Formula & Space group & System & Theory & Volume [Å³/atom] & experiment \\
\hline
Pd2GaPb3 & Fmm2 & - & PET-OMAD-S (machine-learned potential) & 21.4 & - \\
tetragonal Ba$_{4}$SnBr$_{10}$ & I4/m & - & r²SCAN & 37.0 & - \\
rhombohedral Cu$_{2}$Zn$_{3}$Ga$_{3}$ & R32 & - & PBEsol & 14.2 & - \\
β-magnesium pyrovanadate & - & ε$_{biax}$ = +1.5% in the (001) plane & r²SCAN & 12.3 & unstrained Mg2V2O7 (P-1): volume = 12.13 Å³/atom (diffraction) \\
monoclinic Sc$_{4}$GaSeS$_{2}$ & P2/m & - & r²SCAN & 19.2 & - \\
Ti3Ru5Al4 & Pmm2 & - & MACE-MPA-0 (machine-learned potential) & 14.3 & - \\
tetragonal Ti$_{5}$Mo$_{4}$Ir & P4/mmm & - & PBEsol & 15.1 & - \\
monoclinic YTaS$_{4}$ & P2/m & - & rVV10 & 23.3 & - \\
orthorhombic Cs$_{3}$NbO$_{4}$ & Imm2 & - & PET-OMAD-S (machine-learned potential) & 25.5 & - \\
orthorhombic copper germanium sulfide & Imm2 & pressurized to 2.5 GPa & r²SCAN & 17.8 & - \\
tetragonal SrCuO$_{2}$ & - & uniaxially strained by -1.5% along [001] & HISS & 12.9 & - \\
rhombohedral La$_{2}$PbI$_{2}$ & R$\bar{3}$m & - & rev-vdW-DF2 & 40.1 & - \\